Calculated properties

SOGGA run on AlNiPtRu [F-43m, No. 216] finished: lowest optical phonon at the zone centre (negative if imaginary) = 147.5 cm⁻¹
rVV10 run on C2H9N5S7 [P-1, No. 2] finished: lowest optical phonon at the zone centre (negative if imaginary) = 32.84 cm⁻¹
PBEsol+DMFT run on PdCl2 [Pa-3] finished: largest lasting moment of a d shell in the paramagnet = 0.326 μB, largest instantaneous moment of a d shell = 1.093 μB, mass enhancement of the quasiparticles = 1.505
r2SCAN+D3(BJ) run on CH4N2Te [Pnma] finished: volume = 14 Å³ per atom
PBE0 run on hexagonal SZn finished: computed smallest direct gap = 4.042 eV [experiment: band gap = 3.91 eV (2H, 2 K, gap at Gamma)]
PBEsol+DMFT run on MgPd2Y3 [P4/mmm, No. 123] finished: largest lasting moment of a d shell in the paramagnet = 0.000 μB, largest instantaneous moment of a d shell = 0.749 μB, mass enhancement of the quasiparticles = 1.005
r²SCAN run on Cu2SSe3SnZn [P1, No. 1] finished: energy of formation = -0.5 eV per atom
PET-MAD-S 1.6 (machine-learned potential) run on CdKRbTe [F-43m, No. 216] finished: shear modulus (Hill average) = 8.94 GPa, Young's modulus (Hill average) = 22.43 GPa, elastic constant C11 = 23.75 GPa, elastic constant C12 = 10.95 GPa, elastic constant C44 = 11.18 GPa, Poisson's ratio (Hill average) = 0.254
HSE06 run on Cu2Rh5 [Immm, No. 71], +1.2% uniaxial strain along [001] finished: density of states within about 0.2 eV of the Fermi level = 0.764 states/eV per atom, energy relative to the unstrained cell = 1.468 meV/atom, uniaxial stress, positive in tension = 2.927 GPa
PBEsol run on CdNi7 [Fm-3m, No. 225] finished: elastic constant C44 = 125.9 GPa, largest spin moment on one atom = 0.493 μB, Poisson's ratio (Hill average) = 0.309, longitudinal speed of sound in a polycrystal = 5.755 km/s, transverse speed of sound in a polycrystal = 3.023 km/s, elastic Debye temperature = 447.5 K
PBEsol run on O4Pb3 [Pbam, No. 55], +1% biaxial strain in the (001) plane, other dimensions held finished: mean electron mass = 0.57 electron masses
SOGGA run on Bi2PrZn3 [P-3m1, No. 164], +3.6% biaxial strain in the (0001) plane finished: computed band gap = 0.0 eV
PET-MAD-S 1.6 (machine-learned potential) run on Ba2GaNbO6 [Fm-3m, No. 225] finished: volume = 13 Å³ per atom
BEEF-vdW run on Ca2MnBr6 [R-3] finished: energy of formation = -1.9 eV per atom
rSCAN run on AuCs [Pm-3m, No. 221] finished: volume = 39 Å³ per atom [experiment: volume = 38.60 Å³/atom (293 K, diffraction)]
PBEsol run on TiPd6Bi [P4/mmm] finished: volume = 16 Å³ per atom
PET-OMat-S (machine-learned potential) run on GaIrMgNi [F-43m, No. 216] finished: shear modulus (Hill average) = 37.75 GPa, Young's modulus (Hill average) = 104.5 GPa, elastic constant C11 = 162.0 GPa, elastic constant C12 = 145.2 GPa, elastic constant C44 = 89.61 GPa, Poisson's ratio (Hill average) = 0.385
r²SCAN run on AlH5Na2 [P4/mmm, No. 123] finished: mean electron mass = 0.45 electron masses
rMGGAC run on BrCl2Rb [R-3m, No. 166], +1% biaxial strain in the (0001) plane (remark: doubtful) finished: hole mass (harmonic mean over directions) = 2.682 m_e
M06-2X run on β-Br3CsSn, +3% biaxial strain in the (001) plane finished: computed band gap = 3.3 eV
LDA run on CdGa2O6Si [P-6m2, No. 187] finished: density of states within about 0.2 eV of the Fermi level = 0.066 states/eV per atom
LC-ωPBE run on anti-ReO3 Cu3N, +1.6% biaxial strain in the (110) plane, other dimensions held finished: computed smallest direct gap = 5.893 eV [experiment: Cu3N (Pm-3m): smallest direct gap = 1.9 eV (direct Tauc gap, N-rich film sputtered in N2+Ar at 5.0 Pa, surface oxidised, transmission)]
rMS-RPBEl run on InMg5 [Amm2, No. 38] finished: energy of formation = -0.1 eV per atom
EAM (force field) run on Co8Fe [I4/mmm, No. 139] finished: bulk modulus = 170 GPa
LDA run on AlAs3Ga4N2 [R3m, No. 160], at 15 GPa finished: density of states within about 0.2 eV of the Fermi level = 0.088 states/eV per atom
MACE-MPA-0 (machine-learned potential) run on AsAu2PSr2 [P-6m2, No. 187] finished: bulk modulus = 56 GPa
HSE06+D3(BJ) run on C10H4Cl5NO2S [P-1, No. 2] finished: computed smallest direct gap = 3.342 eV
vdW-DF3-opt1 run on C8H24Al2N2 [P21/c, No. 14] finished: computed band gap = 5.0 eV
r²SCAN run on MnSb2Ti [P-3m1, No. 164], spins parallel finished: density of states within about 0.4 eV of the Fermi level = 0.453 states/eV per atom, spin polarisation near the Fermi level = 9.35 %, largest spin moment on one atom = 3.933 μB
r²SCAN run on FeLaO6Ti2 [R3, No. 146] finished: net moment = 0.3 μB per atom
HSE06 run on Zr2CrN [P63/mmc] (remark: not the ground state) finished: net moment = 0.7 μB per atom
r²SCAN run on CaO6Sn2Sr [P4/mmm, No. 123] finished: energy of formation = -2.4 eV per atom